Calculated properties

According to r2SCAN0, In2Li2GeSe6 [No. 9] has a calculated band gap of 3.15 eV. Experimentally, it has a band gap of 2.3 eV.
According to r2SCAN+D4, MgCs2Ge3Se8 [No. 19] has a calculated band gap of 1.94 eV. Experiment gives it a band gap of 2.04 eV (orthorhombic).
According to r2SCANh, Cs2AgBiBr6 [Fm-3m] has a calculated band gap of 2.22 eV. Experiment gives it a band gap of 2.19 eV (double perovskite, earlier high-pressure experiment).
According to HSE06+D3, tetragonal barium titanium oxide has a calculated band gap of 3.39 eV. In experiments on BaTiO3 (P4mm), the band gap is 3.2 eV.
At the B3LYP level, K4GeP4S12 [No. 15] (remark: it relaxed far from the starting structure) shows a calculated band gap of 3.70 eV. Experiment gives K4GeP4S12 (monoclinic) a band gap of 3.0 eV (single crystal).
According to r2SCAN+D3, KSb5S8 [No. 7] has a calculated band gap of 1.80 eV. When it is measured, the optical gap is 1.82 eV (crystalline).
According to r2SCANh, FeCaSi2O6 [No. 15] has a calculated band gap of 2.59 eV.
At the PBEsol-1/2 level, gurimite (barium orthovanadate) (structure from r2SCAN relaxation) shows a calculated band gap of 4.80 eV. Measurements on it find an optical gap of 4.0 eV (rhombohedral, fundamental absorption boundary, optical absorption).
According to G₀W₀@HSE06, Tl6SeI4 (thallium selenoiodide) [No. 128] (cell and ions relaxed in r2SCAN+rVV10) has a calculated band gap of 2.55 eV. Experimentally, it has a band gap of 1.86 eV.
At the revTPSS level, monoclinic gallium sesquisulfide shows a calculated band gap of 2.01 eV. Experiment gives Ga2S3 (Cc) a band gap of 2.8 eV.
At the DD-RSH-CAM level, Pr2Te4O11 [No. 15] (structure from r2SCAN relaxation) (remark: 4f levels left out) shows a calculated band gap of 5.75 eV.
According to PBE, ScCl3 (scandium(III) chloride) [No. 148] has a calculated band gap of 3.91 eV.
At the r2SCAN0 level, demicheleite-(Cl) (bismuth sulfide chloride) (cell and ions relaxed in r2SCAN+rVV10) shows a calculated band gap of 3.43 eV. Measurements on it find a band gap of 1.89 eV (experimental value quoted from Springer Materials).
According to r2SCAN0, KB6 [Pm-3m] has a calculated band gap of 0.00 eV.
According to rev-vdW-DF2, enargite-type copper thiophosphate has a calculated band gap of 0.98 eV.
According to PBE0, vaesite (nickel disulfide) (structure from r2SCAN relaxation) has a calculated band gap of 2.99 eV. In experiments on it, the band gap is 0.3 eV (vaesite, 300 K, approximate value).
At the r2SCANh level, CuN3 (copper(I) azide) [No. 88] shows a calculated band gap of 2.33 eV. When it is measured, the band gap is 4.17 eV.
According to PBEsol, high-temperature germanium(IV) sulfide has a calculated band gap of 2.22 eV. As measured, GeS2 (phase not stated) has a band gap of 3.4 eV.
According to r2SCAN0, CsYZnSe3 (cesium yttrium zinc selenide) [No. 63] has a calculated band gap of 4.08 eV. Experiment gives it a band gap of 2.29 eV (orthorhombic, single crystal, (001) face).
According to PBE+D3, BaFe2Se3 (barium iron selenide) [No. 62] has a calculated band gap of 0.42 eV. In experiments on it, the band gap is 0.25 eV (single crystal, 300 K, optical conductivity onset from reflectivity).
According to G₀W₀@r2SCAN, Cs2ZnGe3Se8 [P212121] (on the r2SCAN+rVV10 structure) has a calculated band gap of 2.84 eV. In experiments on Cs2ZnGe3Se8 (P212121), the band gap is 2.31 eV (orthorhombic).
According to G₀W₀@HSE06, rhombohedral bismuth(III) telluride [No. 166] (cell and ions relaxed in r2SCAN+rVV10) has a calculated band gap of 0.93 eV. Measurements on Bi2Te3 (R-3m) find a band gap of 0.13 eV (tetradymite-type, 300 K).
According to r2SCAN0, MnPSe3 (manganese phosphorus triselenide) [No. 148] has a calculated band gap of 3.64 eV. In experiments on MnPSe3 (R-3), the optical gap is 2.27 eV (at an unstated temperature, by optical absorption).
At the G₀W₀@r2SCAN, plus r2SCAN's shift by spin-orbit coupling level, NaLuS2 (sodium lutetium sulfide) [No. 166] (structure from r2SCAN relaxation) shows a calculated band gap of 3.97 eV.
According to optB88-vdW, defect chalcopyrite CdGa2S4 [I-4] has a calculated band gap of 2.03 eV. In the lab, CdGa2S4 (I-4) shows a band gap of 3.44 eV.
At the PBEsol level, zinc-blende magnesium sulphide shows a calculated band gap of 3.31 eV.
According to PBE, cubic perovskite potassium trifluorozincate has a calculated band gap of 3.72 eV.
At the LC-ωPBE level, galena (PbS) [Fm-3m] (on the r2SCAN+rVV10 structure) shows a calculated band gap of 4.66 eV. Experiment gives PbS (Fm-3m) a band gap of 0.4 eV (galena).
According to PBE0, Li2SiO3 (lithium metasilicate) [No. 36] has a calculated band gap of 7.92 eV.
According to HSEsol, ZrCl3 (zirconium trichloride) [No. 193] has a calculated band gap of 1.06 eV.
At the vdW-DF3-opt2 level, orthorhombic calcium zirconium oxide shows a calculated band gap of 4.04 eV.
According to G₀W₀@r2SCAN, scheelite-type SrMoO4 [I41/a] (on the r2SCAN structure) has a calculated band gap of 6.23 eV.